Calculated properties

| crystal | case | functional | calculated band gap [eV] | experimental value |
|---|---|---|---|---|
| B1 barium monosulfide | (1 1 0)-oriented surface, slab thickness = 11.4 Å | HSE06 | 2.55 | bulk BaS (Fm-3m): optical gap = 3.88 eV (at an unstated temperature) |
| rhombohedral chromic chloride | - | r²SCAN | 2.36 | optical gap = 1.76 eV (single crystal, low-temperature absorbance) |